Compound	Space group	Case	Functional	Volume [Å³/atom]	lab value
rock-salt calcium telluride	Fm-3m	-	r2SCAN+D3(BJ)	32	volume 31.93 Å³/atom (diffraction)
anti-Ruddlesden-Popper Sr4P2O	-	+1.5% biaxial strain in the (001) plane	DFT-PBE	27	-
NiHgF3	Pm-3m	spins ferromagnetic	DFT (LDA)	12	-
HfAu	Pm-3m	-	MACE-MPA-0 (machine-learned potential)	20	-